Formula & Space group & Case & Functional & Remark & Result & lab value \\
\hline
Mo2OsIrN & Pmma & (100) surface, sites: 1 & RPA, on RPBE's structures & - & adsorption energy of N in the RPA -0.55 eV; adsorption energy of O in the RPA -0.20 eV; adsorption energy of N less that of O in the RPA -0.35 eV & - \\
NaVO$_3$ (sodium trioxovanadate(V)) & P4mm & - & HSE & - & calculated band gap 1.2 eV & NaVO3 (C2/c): band gap 3.1 eV (powder, 295 K, diffuse reflectance) \\
Nb$_6$Tc$_7$Al & R$\bar{3}$ & (21$\bar{3}$0) face & r²SCAN & - & surface energy 3.0 J/m² & - \\
La$_{12}$IrNb$_3$O$_{28}$ & Pm & - & HSE & - & calculated band gap 1.4 eV & - \\
VSbO5 & Cc & - & r2SCAN+U & - & formation energy -1.9 eV per atom & - \\
Ba$_3$HfTi$_2$N$_6$ & C2/m & - & r²SCAN & - & volume 17 Å³ per atom & - \\
La$_5$Ta$_2$O$_{12}$ & C2/m & - & PBE0 & - & calculated least direct gap 2.48 eV; density 7.02 g/cm³ & - \\
Ca$_2$Al$_2$S$_5$ & C2/c & (100) face & r²SCAN & - & ionization potential 6.5 eV & - \\
full-Heusler Ru$_2$TiSi & - & H in an interstitial position (H$_{i}$) & r²SCAN & may include the filling of a band & binding energy of one added H atom -1.88 eV & - \\
CaLaIrSn & Pnma & - & r²SCAN & - & bulk modulus 41 GPa & - \\
CsBaTi$_5$NbSb$_8$ & Fmm2 & - & r2SCAN+rVV10 & - & formation energy -0.7 eV per atom & - \\
SrHfAs$_2$ & R$\bar{3}$m & - & r2SCAN+rVV10 & - & density 7.10 g/cm³; energy above competing phases -104 meV/atom; cohesive energy 5.03 eV/atom; states at Fermi level 0.10 per eV per atom & - \\
Hg$_4$CdTe$_5$ & Ima2 & - & r2SCAN+rVV10 & - & volume 39 Å³ per atom & - \\
MnCo$_{10}$B$_3$ & Fm$\bar{3}$m & - & r²SCAN & - & largest atomic moment 3.41 μB; magnetisation 1.46 T; size of the spin polarisation at Fermi level 49 %; lead of parallel spins over the best other order 17 meV per magnetic atom & - \\
Sr2Pb6La4V5S22 & P-1 & - & HSE & - & calculated least direct gap 1.34 eV & - \\
Cs$_7$LiGe$_8$ & Pa$\bar{3}$ & - & r²SCAN & - & density 4.03 g/cm³; cohesive energy 2.68 eV/atom & - \\